Calculated properties

According to ωB97X, LuO4Sb in #13 (cell parameters taken from LuBiO4) has a theoretical band-gap energy of 8.48 eV.
Measurements on unstrained TiSi (Pnma) find a band gap of 0 eV (metallic, no gap). At the HSE level, FeB-type TiSi in Pnma (+3.38% shear strain between [100] and [010]) shows a theoretical band-gap energy of 0.00 eV.
According to HISS, Ga3GeMg6Si2 in #5 (-0.8% (001) biaxial strain) has a theoretical band-gap energy of 0.00 eV.
According to GGA-PBEsol, InLuN4Sc2 in #47 has a theoretical band-gap energy of 0.47 eV.
According to WC, ordered Sc0.5Ga0.25Al0.25N in #123 (at 5 GPa) has a theoretical band-gap energy of 0.47 eV.
As measured, Ba2In2O5 (Ima2) has an optical gap of 2.94 eV (at an unstated temperature, by diffuse reflectance spectroscopy, on a polycrystal). At the B3LYP level, Ba2In2O5 in Ima2 shows a theoretical band-gap energy of 2.54 eV.
At the r²SCAN0 level, Zn2SnO4 (zinc orthostannate) in #121 shows a theoretical band-gap energy of 3.75 eV.
According to r²SCAN, Ge3Hf3N8 in #166 has a theoretical band-gap energy of 0.00 eV.
At the PBEsol+DMFT level, Co2LiP2 in #139 shows a theoretical band-gap energy of 0.00 eV.
At the HSE level, NbPdTi2 in #65 shows a theoretical band-gap energy of 0.00 eV.
When unstrained ZrS3 (ZrSe3 type, P21/m) is measured, the optical gap is 2.2 eV (optical absorption). At the HSE06+D3(BJ) level, ZrS3 (zirconium trisulfide) in #11 (-1.2% (001) biaxial strain) shows a theoretical band-gap energy of 1.81 eV.
According to HSE, F6HfMg in #12 (cell parameters taken from MgTiF6) has a theoretical band-gap energy of 10.04 eV.
According to evGW0@r²SCAN, FIrS in #156 has a theoretical band-gap energy of 2.68 eV.
According to r²SCAN+D3(BJ), ordered In0.5Al0.5P0.25As0.75 in #160 (cell parameters taken from In2Al2PSb3) (remark: doubtful: the gap is so narrow that the bands may be crossed or inverted) has a theoretical band-gap energy of 0.12 eV.
According to HSE06+D3(BJ), Zr2PtS3Se3 in P3m1 has a theoretical band-gap energy of 0.46 eV.
At the r²SCAN level, F6Na3Zn in #12 shows a theoretical band-gap energy of 0.00 eV.
In experiments on In0.4Ga0.6Sb (alloy, F-43m), the band gap is 0.4 eV (polycrystal, 300 K, electrical and optical). According to r²SCAN, ordered In0.4Ga0.6Sb in #119 (remark: doubtful: the gap is so narrow that the bands may be crossed or inverted) has a theoretical band-gap energy of 0.08 eV.
At the v2-sregTM level, InGa2BAs4 in R3m (-0.8% biaxial strain in the (0001) plane) shows a theoretical band-gap energy of 0.00 eV.
When MgF2 (P42/mnm) is measured, the band gap is 12.0 eV. At the WC level, rutile magnesium fluoride in #136 (TiO2 (rutile) type input geometry) shows a theoretical band-gap energy of 7.09 eV.
At the B3PW91 level, FO4Sb2Tl in #12 shows a theoretical band-gap energy of 2.26 eV.
According to LDA, ordered Ge0.5Si0.5O2 in #65 (+2% (001) biaxial strain) has a theoretical band-gap energy of 2.87 eV.
According to HSE, AlAs3Ga2 in #156 has a theoretical band-gap energy of 1.68 eV.
At the r²SCAN level, MgCd4S5 in R3m (-3.6% biaxial strain in the (11-20) plane) shows a theoretical band-gap energy of 1.75 eV.
At the HSE level, CHfZr3 in #221 (cell parameters taken from HfZr3O) shows a theoretical band-gap energy of 0.00 eV.